| Compound | Space group | System | Method | Volume [Å³ per atom] | measured |
|---|---|---|---|---|---|
| WTi2V2C5 | R3m | +0.8% biaxial strain in the (0001) plane | PET-MAD-S 1.6 (machine-learned potential) | 9.8 | - |
| Co1 Ge1 Ni1 Si1 | Pmm2, no. 25 | - | AM05 | 11.7 | - |
| Br1 Cl4 Li5 | Immm, no. 71 | biaxial ε_∥ = -1.2%, (010) plane | DFT-PBEsol | 16.7 | - |
| SnSi5C6 | P3m1 | - | SevenNet-l3i5+D3(BJ) (machine-learned potential) | 11.2 | - |
| Ge1 O8 Si2 W1 | Pm, no. 6 | - | DFT-PBE | 9.3 | - |
| L10 NiFe | P4/mmm | +1% biaxial strain in the (001) plane | DFT (r2SCAN) | 11.2 | unstrained NiFe (P4/mmm): volume 11.49 Å³/atom (diffraction) |
| Al1 As3 In2 | P3m1, no. 156 | - | DFT-PBE | 27.5 | - |
| cubic SrTiO3 | Pm-3m | +2% uniaxial strain along [110] | rSCAN | 12.1 | unstrained SrTiO3 (Pm-3m): volume 11.91 Å³/atom (diffraction) |
| aluminium trichloride | R3̄c, no. 167 | - | vdW-DF-cx | 19.8 | AlCl3 (C2/m): volume 22.09 Å³/atom (diffraction) |
| Ge1 La1 O8 Si1 Ta1 | I4̄m2, no. 119 | biaxial ε_∥ = +1.5%, (100) plane | PET-OMAD-S (machine-learned potential) | 12.6 | - |
| FeB-type titanium monosilicide | Pnma, no. 62 | - | PET-OMat-S (machine-learned potential) | 14.9 | - |
| BAlAsSb | Pmm2 | +0.5% uniaxial strain along [010] | DFT-PBEsol | 20.6 | - |
| As2 In2 Sr1 | P6₃/mmc, no. 194 | -2.4% axial strain in the [112̄0] direction | DFT (r2SCAN) | 28.2 | - |
| Ge5 Sn7 | Pmm2, no. 25 | - | PET-OMAD-S (machine-learned potential) | 29.6 | - |
| Pt5 Y1 | P6/mmm, no. 191 | - | PET-OMat-S (machine-learned potential) | 18.4 | - |
| Cl12 Hf1 W1 Zr2 | R3̄m, no. 166 | - | DFT (LDA) | 28.3 | - |